Pb2SnZnTe4 [Pm] by PBEsol → hole eff. mass (directional harmonic avg.) 0.319 m0
CsRb2KH4 [P4/mmm], -4.5% equibiaxial strain in (001) by PBEsol+D3(BJ) (remark: without LO-TO splitting) → top zone-centre optical mode 828 cm⁻¹
InGaScAsS3 [Cm] by PBEsol → heat of formation -0.77 eV per atom
Ca2HgNSb [P4/mmm] by optB86b-vdW → heat of formation -0.71 eV per atom
Ag3CuAl4 [P4/mmm] by PET-OMAD-S (machine-learned potential) → cell volume per atom 15.4 Å³ per atom
TiNb2Mo [F-43m] by PBEsol → λep 1.294, electron mean free path at room temperature 2.176 nm [experiment: TiNb2Mo (alloy, Im-3m): electron–phonon coupling constant 0.55 (by McMillan's formula, McMillan formula from Tc and Debye temperature)]
Mo2CrS2Se4 [P3m1] by LDA (remark: not the ground state; doubtful; without LO-TO splitting) → top zone-centre optical mode 477 cm⁻¹
CsLi2P [R-3m] by PBEsol (remark: doubtful) → mean clamped-ion dielectric constant 6.232, mean long-wavelength refractive index 2.496
Rb2BrI [R-3m] by PET-OMAD-S (machine-learned potential) (remark: without LO-TO splitting) → top zone-centre optical mode 85 cm⁻¹
Ti2W2C3 [I4/mmm] by r2SCAN → near-Fermi-level density of states (DOS, window half-width ≈ 0.2 eV) 0.484 states/eV per atom
Sr6ZrO8 [Fm-3m], 8 GPa by r2SCAN → cell volume per atom 16.3 Å³ per atom
Pb4SSe2Te [R3m] by r2SCAN → unit-cell parameter a 4.395 Å, cell parameter along the c axis 43.02 Å, theoretical density 7.935 g/cm³, mean nearest-neighbour (NN) spacing 3.079 Å
BiSbAlS4Br [Cm], -2.4% biaxial strain in the (001) plane by rVV10 → E_strain 7.498 meV/atom, average in-plane normal stress (+ tensile, − compressive) -2.079 GPa
LaTi2CoPd [I4mm] by r2SCAN → near-Fermi-level density of states (DOS, window half-width ≈ 0.2 eV) 0.738 states/eV per atom
NaSc2BiO6 [R3] by revPBE0+SOC → computed lowest direct bandgap 4.279 eV, arithmetic mean of the Voigt and Reuss shear moduli 60.41 GPa, Young's modulus E in the Hill approximation 155.6 GPa, stiffness matrix element C11 223.6 GPa, stiffness matrix element C12 100.6 GPa, stiffness matrix element C13 67.65 GPa
Mg3ZnCd2Cl6 [C2/m] by PET-OMat-S (machine-learned potential) → heat of formation -1.38 eV per atom
Ti4MoIr3 [P4/mmm] by SevenNet-l3i5 (machine-learned potential) → cell volume per atom 15.4 Å³ per atom
GaAlN2 [Pmm2] by HSE06 → computed lowest direct bandgap 3.929 eV
MgYAu2Cd2 [P-3m1] by LDA → near-Fermi-level density of states (DOS, window half-width ≈ 0.2 eV) 0.482 states/eV per atom
CaNi2AgZn2 [P-3m1], with the lattice vectors of CaAu2AgZn2 by HSE06 (remark: without LO-TO splitting) → top zone-centre optical mode 185 cm⁻¹
SrIn2PbCl6 [R3] by HLE17 → effective mass of electrons 1.76 m0
TiN [P63/mmc], started as NiAs type by r2SCAN → phonon resistivity ρph perpendicular to c at room temperature 28.61 micro-ohm cm, phonon-induced electrical resistivity in the c direction at room temperature 9.547 micro-ohm cm, λep 0.350, electron mean free path at room temperature 6.907 nm [experiment: TiN (Fm-3m): resistivity 21.7 μΩ cm (bulk); TiN (face-centred cubic, Fm-3m): resistivity 21.7 μΩ cm]
InBiS2 [R3m] by B1WC → computed electronic band gap 1.40 eV
InSn [P-6m2] by MS2 → near-Fermi-level density of states (DOS, window half-width ≈ 0.2 eV) 0.523 states/eV per atom, average Fermi velocity 12.73 10⁵ m/s
La3As2S [Immm] by HSE06 → near-Fermi-level density of states (DOS, window half-width ≈ 0.2 eV) 0.238 states/eV per atom, arithmetic mean of the Voigt and Reuss shear moduli 46.09 GPa, Young's modulus E in the Hill approximation 114.7 GPa, ν_VRH 0.245, longitudinal sound speed in the polycrystalline material 4.805 km s⁻¹, S-wave velocity of the polycrystalline material 2.794 km s⁻¹
ordered Cd0.25Zn0.75O [Amm2] by M08-SO → computed lowest direct bandgap 4.484 eV [experiment: Cd0.25Zn0.75O (alloy, P63mc): band gap 2.46 eV (film, near-band-edge luminescence)]
KLi2Sb [R3m] by PBEsol → compression modulus 18 GPa
Li2Ga2SeS3 [C2] by HSE06 → cell volume per atom 20.8 Å³ per atom
BaCuAl3 [I4mm] by PBEsol (remark: without LO-TO splitting) → top zone-centre optical mode 278 cm⁻¹
HfTiN2Br2 [P2/m] by r2SCAN+D3(BJ) → effective mass of electrons 1.29 m0
ScGaAl2N4 [P2/m] by PBEsol → hole eff. mass (directional harmonic avg.) 0.522 m0, arithmetic mean of the Voigt and Reuss shear moduli 167.6 GPa, Young's modulus E in the Hill approximation 407.2 GPa, ν_VRH 0.215, longitudinal sound speed in the polycrystalline material 9.593 km s⁻¹
MgCd3Zr4Zn4 [I4mm] by LDA (remark: doubtful: it includes the strain energy of another functional's geometry) → alloy formation enthalpy from the P4/nmm parent compounds MgZrZn and CdZrZn -21.12 meV/atom